Mg2Mn(PO4)2 in P21/c by r2SCAN+U => bulk modulus B_0 76 GPa
monoclinic Be2Sn2As3P in C2, monoclinic by r2SCAN+rVV10 => bulk modulus B_0 73 GPa
monoclinic Li2SrBr4 in C2/m, monoclinic by r2SCAN+rVV10 => bulk modulus B_0 14 GPa
orthorhombic MoP2 in Cmc2_1, orthorhombic by r2SCAN+rVV10 => bulk modulus B_0 186 GPa; vs observed: bulk modulus 238 GPa (equation-of-state fit to compression data)
Hg2Cd2ZnTe5 in C2 by r2SCAN meta-GGA => bulk modulus B_0 42 GPa
cubic Zn4B6O13 in I-43m, cubic by r2SCAN meta-GGA => bulk modulus B_0 201 GPa; vs observed: bulk modulus 196 GPa (from ultrasonic elastic constants)
tetragonal Sn4SbTe3 in I4/mmm, tetragonal by r2SCAN+rVV10 => bulk modulus B_0 49 GPa
tetragonal Zn2SnGeAs4 in I-4, tetragonal by r2SCAN meta-GGA => bulk modulus B_0 66 GPa